[PBEsol] Ru2CoPtAl4 in Cmmm: formation energy per atom = -0.76 eV/atom
[LDA] cubic perovskite lead metastannate in Pm-3m, at p = 7.5 GPa: volume = 12.7 Å^3/atom [experiment: PbSnO3 (Fd-3m) at ambient pressure: volume = 15.39 Å³/atom (diffraction)]
[rVV10] FeTaSe4 in P-6m2, FM spin arrangement: volume = 21.4 Å^3/atom
[PBEsol] MnCo4Ni3 in P-4m2, -1.5% isotropic strain within the (100) plane: c lattice constant = 6.801 Å, ρ = 9.262 g/cc, average nearest-neighbor distance = 2.398 Å, shortest Mn–neighbor distance in the first coordination shell = 2.441 Å, first-shell Mn bond distance (max.) = 2.516 Å, strain component in the direction normal to (100) = 1.656 %
[PBE] PtSiCSn in P3m1, at p = 6 GPa: volume = 15.9 Å^3/atom
[rev-vdW-DF2] WMoSe3Te in P3m1, +0.8% biaxial strain in the (0001) plane: lattice constant a = 3.388 Å, c lattice constant = 13.24 Å, ρ = 8.127 g/cc, average nearest-neighbor distance = 2.584 Å, shortest W–neighbor distance in the first coordination shell = 2.555 Å, first-shell W bond distance (max.) = 2.723 Å
[HSE06@PBE] MoO3, sheet, -1.2% biaxial strain in its plane: ionisation energy = 9.51 eV
[PBEsol] Sb3Al2N2P3 in R3m, at p = 2.5 GPa: ρ = 4.598 g/cc, average nearest-neighbor distance = 2.232 Å, average of the 4 shortest interatomic distances from the Sb site = 2.620 Å
[PET-OMat-S (machine-learned potential)] CuCo6Ni5 in P3m1: lowest optical phonon frequency at Γ (imaginary shown as negative) = 35.75 1/cm
[LAK] GdRu2 in Fd-3m (remark: doubtful): magnetic moment per atom = 1.82 Bohr magnetons per atom [experiment: GdRu2 (C14, P63/mmc): saturation moment per atom = 2.12 μB]
[PET-OMat-S (machine-learned potential)] In3GaP4 in P-43m: volume = 25.0 Å^3/atom
[PBE] wurtzite indium(III) antimonide: bulk modulus K = 37 GPa [experiment: InSb (zincblende, F-43m): bulk modulus = 47 GPa]
[LDA] rutile HfO2 in P42/mnm: Voigt–Reuss–Hill shear modulus = 109.0 GPa, polycrystalline Young's modulus (Hill) = 284.6 GPa, elastic modulus C44 = 108.4 GPa [experiment: HfO2 (P21/c): shear modulus = 109.2 GPa (powder, sonic resonance at room temperature), Young's modulus = 283.6 GPa (powder, sonic resonance at room temperature)]
[r²SCAN] PbGe2Se3 in Immm: formation energy per atom = -0.28 eV/atom
[RPBE] AuGaCl4 in C2/m (remark: doubtful: it includes the strain energy of another functional's geometry): formation energy per atom = -0.58 eV/atom
[PBE] CuPTe2 in R3m, at p = 4 GPa: electronic density of states near the Fermi level (within about 0.2 eV) = 0.563 states/eV per atom, mean Fermi velocity ⟨vF⟩ = 6.623 10⁵ m/s
[PBE] SnCdTe2, two-dimensional (2D) nanosheet: electron effective mass m* = 0.32 m_e
[MACE-MPA-0+D3(BJ) (machine-learned potential)] Ba2TiPbO6 in Fm-3m: lowest optical phonon frequency at Γ (imaginary shown as negative) = 46.32 1/cm
[WC] InYN2 in R3m: calculated smallest direct gap = 0.876 eV
[PBEsol0] Zn2STe in P3m1: calculated bandgap = 1.55 eV [experiment: ZnS0.5Te0.5 (alloy): band gap = 2.36 eV]
[PBEsol] InGaAlP3 in P3m1: electron effective mass m* = 0.12 m_e
[SevenNet-0 (machine-learned potential)] CrVBi2 in P-3m1, -0.8% isotropic strain within the (0001) plane (remark: doubtful: it relaxed to a cell whose proportions differ from the given one's by over 8%): volume = 23.0 Å^3/atom
[PBEsol] CdZnS2 in P3m1, under uniaxial strain of +2% in the [0001] direction: average Poisson strain = -0.605 %
[optB88-vdW] MoAg in Cmmm: calculated bandgap = 0.00 eV